Simulation summary

[MACE-MPA-0 (machine-learned potential)] AgCo2Sn (#25): formation enthalpy = 0.2 eV atom⁻¹
[PBEsol] YScInN3 (#12), ordered C2/m structure with 57% unlike-atom pairs: volume = 13 Å3/atom
[rev-vdW-DF2] Mg3GeO4 (#8): minimum first-shell coordination distance d_min of Ge = 1.900 Å, maximum distance from Ge to its first-shell neighbors = 1.900 Å
[rigid-ion Morse (force field)] ordered Zr0.25Ti0.75O2 (#3), uniaxially strained by -0.8% along [001]: elastic strain energy = 0.702 meV/atom, uniaxial stress σ (positive in tension) = -2.531 GPa
[r2SCAN] ordered Cd0.25Zn0.75Se0.25Te0.75 (#156): volume = 29 Å3/atom
[HSE06@PBE] ordered RbIn0.5Ga0.5Se2 (#121): calculated lowest direct bandgap = 2.857 eV
[rev-vdW-DF2] CdI2-type FeBr2 (P-3m1), -0.5% uniaxial strain along [11-20]: net spin moment = 1.3 μ_B/atom [experimental value: unstrained FeBr2 (P-3m1): saturation moment per atom 1.416 μB (in a saturating field, 4.2 K, magnetization above the metamagnetic transition at 3.15 T)]
[r2SCAN] TaV6N7 (#148): calculated energy band gap = 0.0 eV
[HSE06] MnI2, 2D slab: calculated energy band gap = 3.4 eV
[rev-vdW-DF2] GaP (#194), at a pressure of 1.5 GPa: volume = 23 Å3/atom [experimental value: GaP (F-43m) at ambient pressure: volume 20.24 Å³/atom (diffraction)]
[PBEsol] ZrSe2, 2D slab, -2.4% uniaxial strain along the shortest lattice vector: mean nearest-neighbour distance = 2.662 Å, thickness d from the bottommost to the topmost atom = 3.190 Å, minimum first-shell coordination distance d_min of Zr = 2.662 Å, maximum distance from Zr to its first-shell neighbors = 2.679 Å, lateral strain ε_lat (in-plane) = 0.490 %
[PBEsol] ordered CsTa0.5Nb0.5O3 (#123): G_VRH = 123.5 GPa, VRH Young's modulus = 303.7 GPa, c11 = 369.7 GPa, c12 = 96.04 GPa, c13 = 95.92 GPa
[rVV10] Cd3Sn2ZnO6 (P4mm): volume = 17 Å3/atom
[LDA] LaScAl2O6 (R32): density ρ = 5.571 g/cm^3, mean nearest-neighbour distance = 1.943 Å, a-axis lattice constant = 5.207 Å, lattice parameter c = 12.71 Å, mean distance between the scandium site and the 3 closest atoms = 2.084 Å
[PBE+U] CsW2CrO7 (#4): formation enthalpy = -2.1 eV atom⁻¹
[PBEsol] Sn2GeSeTe2 (#156), (0001) biaxial strain, ε = -0.5%: a-axis lattice constant = 4.241 Å, lattice parameter c = 10.69 Å, density ρ = 6.422 g/cm^3, mean nearest-neighbour distance = 2.924 Å, minimum first-shell coordination distance d_min of Te = 2.876 Å, maximum distance from Te to its first-shell neighbors = 3.228 Å
[LDA] Ca2AlTaO6 (P4/mmm), on the lattice of Pb2AlTaO6: mean nearest-neighbour distance = 2.053 Å, mean distance between the calcium site and the 12 closest atoms = 2.776 Å
[PET-OMat-S (machine-learned potential)] Fe2CoNi (#10), uniaxial [010] strain of +2%, laterally clamped: elastic strain energy = 4.450 meV/atom, uniaxial stress σ (positive in tension) = 6.098 GPa
[r2SCAN] Ti2N2O (#36), (100) biaxial strain, ε = -2%: volume = 16 Å3/atom
[HSE06@PBE] Zr2O3S (#25), (001) biaxial strain, ε = +2%: calculated energy band gap = 3.2 eV
[r2SCAN] La2ScAlO6 (#123): effective mass of electrons = 0.59 m0
[WC] Hg3Zn3S5Se (P3m1), -2% biaxial strain in the (0001) plane: elastic strain energy = 5.525 meV/atom, avg. in-plane stress (+ = tension) = -1.973 GPa
[PBEsol] Y6ScGaN8 (C2/m) (remark: doubtful: the gap is so narrow that the bands may be inverted): harmonic mean of the directional hole effective masses = 0.411 m0
[r2SCAN] 1:2 ordered perovskite Ba3CoTa2O9: volume = 14 Å3/atom